We ran GGA-PBEsol on zircon-type LuPO4 in I4_1/amd, No. 141 (3 GPa) and found that its elastic modulus C33 is 398.3 GPa, its elastic modulus C44 is 84.42 GPa, its ν (Hill average) is 0.313, its polycrystalline longitudinal elastic wave velocity vl is 6.412 km s⁻¹, its polycrystalline shear wave velocity is 3.342 km s⁻¹ and its Debye temperature (elastic) is 497.1 K. Measurements on LuPO4 (I41/amd) at ambient pressure find a C33 of 382 GPa (Brillouin scattering), a C44 of 84.6 GPa (Brillouin scattering), a Poisson's ratio of 0.31 (Hill average of elastic constants measured by Brillouin scattering), a longitudinal speed of sound of 6.4 km/s (as a Hill average, from the elastic constants), a transverse speed of sound of 3.351 km/s (single crystal, Hill average of earlier measured single-crystal elastic constants) and a Debye temperature of 495 K (as a Hill average, from the elastic constants).
When wurtzite Si0.5Ge0.5 in P6_3mc, No. 186 is calculated with GGA-PBEsol, the elastic modulus C33 is 191.6 GPa, the elastic modulus C44 is 45.37 GPa, the ν (Hill average) is 0.215, the theoretical Vickers hardness (Hv, empirical model) is 8.663 GPa, the polycrystalline longitudinal elastic wave velocity vl is 6.331 km s⁻¹ and the polycrystalline shear wave velocity is 3.815 km s⁻¹.
We ran GGA-PBEsol on ordered Sc0.5Ga0.5N in R3m, No. 160 and found that its elastic modulus C33 is 295.0 GPa, its elastic modulus C44 is 31.25 GPa, its ν (Hill average) is 0.349, its polycrystalline longitudinal elastic wave velocity vl is 7.058 km s⁻¹, its polycrystalline shear wave velocity is 3.397 km s⁻¹ and its Debye temperature (elastic) is 486.0 K.
We ran GGA-PBEsol on ordered GaP0.5Sb0.5 in P3m1, No. 156 and found that its elastic modulus C33 is 145.3 GPa, its elastic modulus C44 is 29.93 GPa, its ν (Hill average) is 0.258, its theoretical Vickers hardness (Hv, empirical model) is 5.516 GPa, its polycrystalline longitudinal elastic wave velocity vl is 4.720 km s⁻¹ and its polycrystalline shear wave velocity is 2.697 km s⁻¹.
When heazlewoodite (Ni3S2) is calculated with GGA-PBEsol, the elastic modulus C33 is 239.3 GPa, the elastic modulus C44 is 60.81 GPa, the ν (Hill average) is 0.316, the polycrystalline longitudinal elastic wave velocity vl is 6.097 km s⁻¹, the polycrystalline shear wave velocity is 3.164 km s⁻¹ and the Debye temperature (elastic) is 450.1 K.
We ran GGA-PBEsol on rutile GeO2 in P42/mnm (+0.75% biaxial strain in the (001) plane) and found that its elastic modulus C33 is 537.3 GPa, its elastic modulus C44 is 135.8 GPa, its ΔE vs. the undeformed cell is 1.079 meV/atom, its mean biaxial stress (tension positive) is 2.534 GPa, its ν (Hill average) is 0.250 and its polycrystalline longitudinal elastic wave velocity vl is 7.958 km s⁻¹. As measured, unstrained GeO2 (P42/mnm) has a C33 of 599.4 GPa (single crystal, ultrasonics). As measured, unstrained GeO2 (rutile structure, P42/mnm) has a C44 of 161.5 GPa (298 K). As measured, unstrained GeO2 (rutile, P42/mnm) has a Poisson's ratio of 0.256 (293 K, Hill average of single-crystal elastic constants, ultrasonic pulse) and a longitudinal speed of sound of 8.56 km/s (293 K, Hill average of single-crystal elastic constants, ultrasonic pulse).
When ordered Hf0.25Zr0.75N in P-6m2, No. 187 is calculated with GGA-PBEsol, the elastic modulus C33 is 549.9 GPa, the elastic modulus C44 is 132.3 GPa, the ν (Hill average) is 0.245, the polycrystalline longitudinal elastic wave velocity vl is 7.354 km s⁻¹, the polycrystalline shear wave velocity is 4.272 km s⁻¹ and the Debye temperature (elastic) is 621.8 K.
When GaBAs2 in R3m, No. 160 ((0001)-plane biaxial strain: +2.4%) is calculated with GGA-PBEsol, the elastic modulus C33 is 206.9 GPa, the elastic modulus C44 is 58.02 GPa, the ΔE vs. the undeformed cell is 11.47 meV/atom, the mean biaxial stress (tension positive) is 4.418 GPa, the ν (Hill average) is 0.197 and the polycrystalline longitudinal elastic wave velocity vl is 5.557 km s⁻¹.
When PtCuIrRu in P4mm, No. 99 is calculated with r²SCAN, the elastic modulus C33 is 350.9 GPa, the elastic modulus C44 is 145.8 GPa, the directionally averaged bare plasma frequency is 5.928 eV, the intraband plasma frequency ωp (E ∥ ab) is 6.299 eV, the bare c-axis plasma frequency ωp,c is 5.104 eV and the orientationally averaged ρλ figure of merit is 8.014 10⁻¹⁶ Ω m².
When dolomite MgCaC2O6 (4 GPa) is calculated with GGA-PBEsol, the elastic modulus C33 is 126.8 GPa, the elastic modulus C44 is 46.54 GPa, the ν (Hill average) is 0.313, the polycrystalline longitudinal elastic wave velocity vl is 7.769 km s⁻¹, the polycrystalline shear wave velocity is 4.050 km s⁻¹ and the Debye temperature (elastic) is 621.9 K. Measurements on MgCaC2O6 (R-3) at ambient pressure find a Debye temperature of 602.5 K (single crystal, 298 K, from elastic constants, Hill average from single-crystal elastic constants, ultrasonic pulse). Measurements on MgCaC2O6 (dolomite, R-3) at ambient pressure find a C33 of 113 GPa (298 K), a C44 of 39.8 GPa (298 K), a Poisson's ratio of 0.295, a longitudinal speed of sound of 7.3465 km/s and a transverse speed of sound of 3.96 km/s.
When PtS in P42/mmc (-1% biaxial strain in the (001) plane) is calculated with GGA-PBEsol, the elastic modulus C33 is 340.7 GPa, the elastic modulus C44 is 29.96 GPa, the ΔE vs. the undeformed cell is 2.103 meV/atom, the mean biaxial stress (tension positive) is -1.564 GPa, the ν (Hill average) is 0.399 and the polycrystalline longitudinal elastic wave velocity vl is 4.372 km s⁻¹.
When Al3NiPtRh in P4mm, No. 99 is calculated with GGA-PBEsol, the elastic modulus C33 is 224.9 GPa, the elastic modulus C44 is 111.1 GPa, the directionally averaged bare plasma frequency is 5.406 eV, the intraband plasma frequency ωp (E ∥ ab) is 5.417 eV, the bare c-axis plasma frequency ωp,c is 5.385 eV and the orientationally averaged ρλ figure of merit is 12.27 10⁻¹⁶ Ω m².